DFT results

PET-OMAD-S (machine-learned potential) predicts that TaMoN₂ (space group P6₃/mmc) has a bulk elastic modulus of 334 GPa.

LDA gives Cd₂HgSTe₂ (space group Imm2) a bulk elastic modulus of 51 GPa.

RPBE gives In2SbAs (space group P-4m2) a bulk elastic modulus of 38 GPa.

PET-OMat-S (machine-learned potential) predicts that Tl₂VCS (space group P6̄m2) has a bulk elastic modulus of 62 GPa.

PET-MAD-S 1.6 (machine-learned potential) gives Na₃HF₂ (space group C2/m) a bulk elastic modulus of 38 GPa.

SevenNet-0 (machine-learned potential) gives Pb₂SnSiO₆ (space group R3̄) a bulk elastic modulus of 177 GPa.

SevenNet-0 (machine-learned potential) gives Sc₂TiSiO₇ (space group Cm) a bulk elastic modulus of 134 GPa.

PET-OMAD-S (machine-learned potential) predicts that TaTi₂Si₃C₆ (space group P3m1) has a bulk elastic modulus of 189 GPa.

GGA-PBEsol predicts that MgCdZn₂O₄ (space group Amm2) has a bulk elastic modulus of 114 GPa.

SevenNet-l3i5+D3(BJ) (machine-learned potential) predicts that ZnI₂O₆ (space group P3) has a bulk elastic modulus of 39 GPa. In experiments on ZnI2O6 (P21), the bulk modulus is 21.6 GPa (powder, high-pressure X-ray diffraction).

GGA-PBEsol predicts that MgCdGa₄O₈ (space group F4̄3m) has a bulk elastic modulus of 174 GPa.

r²SCAN predicts that Al4SnSiO10 (space group Amm2) has a bulk elastic modulus of 210 GPa.

PET-MAD-S 1.6 (machine-learned potential) gives InGa₂Al₂As₅ (space group Cm) a bulk elastic modulus of 64 GPa.

PET-MAD-S 1.6 (machine-learned potential) gives BaCaGa₄P₄ (space group P3̄m1) a bulk elastic modulus of 62 GPa.

GGA-PBEsol gives Li4ZrTiO6 (space group C2) a bulk elastic modulus of 122 GPa.

GGA-PBEsol gives Cd₂Hg₂SSe₃ (space group Pm) a bulk elastic modulus of 53 GPa.